Calculated properties

CdKP (space group P-6m2)
functional: r2SCAN meta-GGA
cell volume per atom: 28 Å³/atom

O<sub>3</sub>RbTl<sub>5</sub> (space group P31m)
functional: r2SCAN+rVV10
cell volume per atom: 24 Å³/atom

CrMgO<sub>3</sub> (space group Pc)
functional: r2SCAN+U+rVV10
cell volume per atom: 10 Å³/atom

B<sub>2</sub>CNp (space group R-3m)
functional: DFT (PBE)
cell volume per atom: 11 Å³/atom

As<sub>2</sub>K<sub>2</sub>Pt (space group Cmcm)
functional: r2SCAN meta-GGA
cell volume per atom: 28 Å³/atom

Tb4N2Se3 (space group C2/m)
functional: r2SCAN meta-GGA
cell volume per atom: 23 Å³/atom
expt.: volume = 23.02 Å³/atom (diffraction)

BaSrPtH6 (space group Pbam)
functional: r2SCAN meta-GGA
cell volume per atom: 13 Å³/atom

sodium manganese dioxide (space group P2<sub>1</sub>/c)
functional: DFT (PBE)
cell volume per atom: 11 Å³/atom
expt.: NaMnO2 (C2/m): volume = 10.70 Å³/atom (diffraction)

Sr2PbTiO6 (space group P21/c)
functional: r2SCAN meta-GGA
cell volume per atom: 13 Å³/atom

CsBePO4 (space group F-43m)
functional: HSE06 hybrid DFT
cell volume per atom: 14 Å³/atom
expt.: CsBePO4 (Pnma): volume = 14.15 Å³/atom (diffraction)

Hf<sub>2</sub>OsTc (space group Fm-3m)
functional: r2SCAN meta-GGA
cell volume per atom: 17 Å³/atom

GdPd (space group Pm-3m)
functional: r2SCAN meta-GGA
cell volume per atom: 22 Å³/atom
expt.: GdPd (Cmcm): volume = 22.41 Å³/atom (diffraction)

Hf<sub>5</sub>Rh<sub>3</sub> (space group P6<sub>3</sub>/mcm)
functional: r2SCAN meta-GGA
cell volume per atom: 19 Å³/atom

Ho<sub>5</sub>In<sub>3</sub> (space group P6<sub>3</sub>/mcm)
functional: r2SCAN meta-GGA
cell volume per atom: 28 Å³/atom

CoMn2WO6 (space group R3)
functional: r2SCAN+U
cell volume per atom: 11 Å³/atom

As<sub>3</sub>IrSi<sub>3</sub> (space group R3c)
functional: r2SCAN meta-GGA
cell volume per atom: 19 Å³/atom